{"formula": "ScTaO2", "sg": "Pnnm", "xc": "MACE-MPA-0 (machine-learned potential)", "remark": "doubtful: it relaxed to a cell whose proportions differ from the given one's by over 8%", "cell volume per atom [Å3/atom]": 11.5}
{"formula": "rock-salt NbC", "xc": "PBEsol", "cell volume per atom [Å3/atom]": 11.0, "lab value": "volume = 11.16 Å³/atom (diffraction)"}
{"formula": "MnFe3", "sg": "R-3m", "xc": "PET-OMat-S (machine-learned potential)", "cell volume per atom [Å3/atom]": 11.2}
{"formula": "Hf2VN3", "sg": "I4/mmm", "xc": "PBEsol", "cell volume per atom [Å3/atom]": 10.6}
{"formula": "Ca2TaSnO6", "sg": "P4/mmm", "xc": "PBEsol", "cell volume per atom [Å3/atom]": 13.1}
{"formula": "TiRuO4", "sg": "P21/c", "case": "at 10 GPa", "xc": "MACE-MPA-0 (machine-learned potential)", "cell volume per atom [Å3/atom]": 9.6}
{"formula": "Hf3ZrO8", "sg": "C2/m", "case": "(001) biaxial strain, ε = -3%", "xc": "LAK", "cell volume per atom [Å3/atom]": 12.4}
{"formula": "cristobalite-type GeO2", "sg": "P4_12_12", "case": "(001) biaxial strain, ε = -0.8%", "xc": "PET-MAD-S 1.6 (machine-learned potential)", "cell volume per atom [Å3/atom]": 14.5, "lab value": "unstrained GeO2 (P42/mnm): volume = 9.26 Å³/atom (diffraction)"}
{"formula": "NaBiS2", "sg": "P4/mmm", "case": "at 3 gigapascals", "xc": "r2SCAN", "cell volume per atom [Å3/atom]": 21.8}
{"formula": "Li2TaNbO6", "sg": "P4/m", "case": "at 10 gigapascals", "xc": "PBE", "cell volume per atom [Å3/atom]": 10.9}
{"formula": "Cs2Li2TeSe3", "sg": "P3m1", "case": "at 0.5 gigapascals", "xc": "PBE+D3(BJ)", "cell volume per atom [Å3/atom]": 34.1}
{"formula": "Sn3GeO8", "sg": "P2/m", "xc": "PET-MAD-S 1.6 (machine-learned potential)", "cell volume per atom [Å3/atom]": 11.4}
{"formula": "Cu", "sg": "Fm-3m", "xc": "PBEsol", "cell volume per atom [Å3/atom]": 11.4, "lab value": "volume = 11.49 Å³/atom (180 K, diffraction)"}
{"formula": "CoNiAl2", "sg": "P4/mmm", "xc": "PBE", "cell volume per atom [Å3/atom]": 11.9}
{"formula": "Ba2ZrTiS6", "sg": "P-3m1", "xc": "rev-vdW-DF2", "cell volume per atom [Å3/atom]": 24.3}
{"formula": "TiVRe", "sg": "Imma", "xc": "PBEsol", "cell volume per atom [Å3/atom]": 15.1}
{"formula": "In3AlN4", "sg": "P3m1", "xc": "PBEsol", "cell volume per atom [Å3/atom]": 14.2}
{"formula": "Lu2Pt8GaSb", "sg": "R3m", "case": "at 10 gigapascals", "xc": "PBEsol", "cell volume per atom [Å3/atom]": 16.7}
{"formula": "Si3CO8", "sg": "P1", "xc": "PBEsol", "cell volume per atom [Å3/atom]": 14.1}
{"formula": "tetragonal SrHfO3", "xc": "PET-MAD-S 1.6+D3(BJ) (machine-learned potential)", "cell volume per atom [Å3/atom]": 13.5}
{"formula": "lithium formate monohydrate (LiCH3O3)", "case": "at 4 gigapascals", "xc": "PET-OMat-S+D3(BJ) (machine-learned potential)", "cell volume per atom [Å3/atom]": 8.2}
{"formula": "InB3N4", "sg": "P-6m2", "xc": "LDA", "cell volume per atom [Å3/atom]": 11.5}
{"formula": "W6Mo", "sg": "Fmmm", "case": "(010) biaxial strain, ε = +2%", "xc": "r2SCAN", "cell volume per atom [Å3/atom]": 16.1}
{"formula": "Cd2SSe", "sg": "P3m1", "xc": "PET-OMAD-S (machine-learned potential)", "cell volume per atom [Å3/atom]": 26.4}
{"formula": "GdGa3O6", "sg": "Cm", "case": "(001) biaxial strain, ε = +1.2%", "xc": "PBE", "cell volume per atom [Å3/atom]": 12.8}
{"formula": "CuIn", "sg": "R-3m", "xc": "PET-OMAD-S (machine-learned potential)", "cell volume per atom [Å3/atom]": 17.3}
{"formula": "TlBiSe2", "sg": "R-3m", "case": "(0001) biaxial strain, ε = +2%", "xc": "r2SCAN+rVV10", "cell volume per atom [Å3/atom]": 30.0}
{"formula": "24R-SiC", "sg": "R3m", "case": "+3% biaxial strain in the (0001) plane", "xc": "PET-OMAD-S (machine-learned potential)", "cell volume per atom [Å3/atom]": 10.9, "lab value": "unstrained SiC (24-layer polytype, R3m): volume = 10.37 Å³/atom (diffraction)"}
{"formula": "TiF2Br2", "sg": "Cmmm", "xc": "PET-OMAD-S+D3(BJ) (machine-learned potential)", "cell volume per atom [Å3/atom]": 23.3}
{"formula": "Cd4HgS2Te3", "sg": "Cm", "case": "(100) biaxial strain, ε = +1%", "xc": "Stillinger-Weber (force field)", "cell volume per atom [Å3/atom]": 30.3}
{"formula": "InAs", "xc": "PBE", "cell volume per atom [Å3/atom]": 29.4, "lab value": "volume = 27.79 Å³/atom (diffraction)"}
{"formula": "AuCd4", "sg": "Ccce", "xc": "revPBE+D3(BJ)", "cell volume per atom [Å3/atom]": 21.9}